DFT results

ZrLi2Cl6 in R-3 | the RPA on formation and cohesion (on PBEsol's orbitals) | E_coh (RPA) 3.71 eV/atom
MoMgSr2O6 in I4/m | r²SCAN | density ρ 5.29 g/cc | energy relative to competing phases -36 meV atom⁻¹ | cohesive energy per atom 5.70 eV/atom
ZrSrO3 in R-3 | r²SCAN | cell volume per atom 15.0 Å³/atom [lab value: ZrSrO3 (Pnma): volume = 13.79 Å³/atom (diffraction)]
Li2SiO3 in C2/c | r²SCAN | bulk elastic modulus 164 GPa
Be4FeMn in F-43m | r²SCAN | formation energy from the elements -0.22 eV/atom
BeEuF4 in I41/a | PBE0 | bandgap calculated with the PBE0 hybrid functional 4.63 eV
Ba3Ra2Br10 in Amm2 | r2SCAN+rVV10 | cell volume per atom 34.5 Å³/atom
TiBaN2 in Cmce | r²SCAN | total magnetic moment per atom 0.00 μ_B/atom
Cr2S3 in R3 | r²SCAN | density ρ 3.96 g/cc | energy relative to competing phases 65 meV atom⁻¹ | cohesive energy per atom 4.15 eV/atom [lab value: Cr2S3 (phase not stated): density = 3.8 g/cm³, cohesive energy = 4.05 eV per atom (heats of formation)]
FeMoP in Pnma | r²SCAN | density ρ 8.48 g/cc | cohesive energy per atom 5.02 eV/atom | DOS at the Fermi level 0.368 per eV per atom
Bi2SrBa2 in P-3m1 | r2SCAN+rVV10 | density ρ 5.86 g/cc | energy relative to competing phases 49 meV atom⁻¹ | cohesive energy per atom 3.41 eV/atom
WOBr3 in C2/m | r2SCAN+U+rVV10 | calculated Eg^dir 0.98 eV
SnAu2BaTe4 in I222 | r2SCAN+rVV10 | cell volume per atom 34.2 Å³/atom
cubic NiO | PBE+U | density ρ 6.46 g/cc [lab value: density = 6.809 g/cm³ (bunsenite, X-ray)]
Lu4CaON4 in P4/nmm | r²SCAN | density ρ 10.07 g/cc | energy relative to competing phases 14 meV atom⁻¹ | cohesive energy per atom 6.42 eV/atom
Fe2HfSi2 in I4/mmm, treated as non-magnetic | r²SCAN | formation energy from the elements -0.44 eV/atom
AlCsCl4 in I-4 | r²SCAN | high-frequency dielectric constant ε∞ (r2SCAN) 2.58
TcMgEuH6 in F-43m | r²SCAN | formation energy from the elements -0.39 eV/atom
V5O12 in Imm2 | r2SCAN+U | formation energy from the elements -2.17 eV/atom
Cu2GdCs3S4 in R-3m | r²SCAN | cell volume per atom 27.1 Å³/atom
Ag2Te in R3 | PBE | cell volume per atom 50.4 Å³/atom [lab value: Ag2Te (P21/c): volume = 22.61 Å³/atom (diffraction)]
Mo2FeFrO8 in C2/m | r2SCAN+U | formation energy from the elements -1.98 eV/atom
Be4CoRe in F-43m | r²SCAN | maximum on-site magnetic moment 1.63 Bohr magnetons | μ_0M_s 0.47 T | modulus of the electron spin polarization P(EF) 22 % | min(E_non-FM) − EFM 46 meV per magnetic atom
MnRbIO6 in P312 | r²SCAN | maximum on-site magnetic moment 2.49 Bohr magnetons | μ_0M_s 0.00 T | min(E_non-FM) − EFM -3 meV per magnetic atom